LiFeGe2O6 in C2/c, monoclinic was studied in r²SCAN+U, where its max. atomic moment equals 3.94 Bohr magnetons, its Js equals 0.00 T and its FM stabilisation energy against the most favourable competing order equals -12 meV per magnetic atom. Experiment gives LiFeGe2O6 (P21/c) an ordered moment of 4.48 μB (for Fe, at 1.5 K, by neutron diffraction). Mn2Fe3Al4 in P-3m1, trigonal was studied in r²SCAN, where its max. atomic moment equals 3.29 Bohr magnetons, its Js equals 1.33 T, its spin polarization ratio at the Fermi energy (absolute value) equals 31 % and its FM stabilisation energy against the most favourable competing order equals 73 meV per magnetic atom. Within r²SCAN, Fe9ZnGe2 in P4/mmm, tetragonal is found to have a max. atomic moment of 2.71 Bohr magnetons, a Js of 1.79 T, a spin polarization ratio at the Fermi energy (absolute value) of 3 % and a FM stabilisation energy against the most favourable competing order of 88 meV per magnetic atom. Within r²SCAN, Hf6FeGa2 in P-62m, hexagonal is found to have a max. atomic moment of 1.26 Bohr magnetons, a Js of 0.00 T, a spin polarization ratio at the Fermi energy (absolute value) of 0.00 % and a FM stabilisation energy against the most favourable competing order of -13 meV per magnetic atom. Within r²SCAN, ZnCr5Se8 in F-43m, cubic is found to have a max. atomic moment of 3.42 Bohr magnetons, a Js of 0.63 T, a spin polarization ratio at the Fermi energy (absolute value) of 100 % and a FM stabilisation energy against the most favourable competing order of 19 meV per magnetic atom. Within r²SCAN+U+rVV10, Li7W5O16 in P1, triclinic is found to have a max. atomic moment of 0.40 Bohr magnetons, a Js of 0.00 T and a FM stabilisation energy against the most favourable competing order of -2 meV per magnetic atom. Within r²SCAN+U, Na2Ni3O5 in C2/m (remark: the magnetic order is undecided) is found to have a max. atomic moment of 1.42 Bohr magnetons, a Js of 0.24 T, a spin polarization ratio at the Fermi energy (absolute value) of 100 % and a FM stabilisation energy against the most favourable competing order of -30 meV per magnetic atom. Within r²SCAN, MgMnO3 in R-3, rhombohedral is found to have a max. atomic moment of 2.50 Bohr magnetons, a Js of 0.00 T and a FM stabilisation energy against the most favourable competing order of -2 meV per magnetic atom. In the lab, it shows an ordered moment of 2.527 μB (for Mn, 3 K, powder neutron diffraction).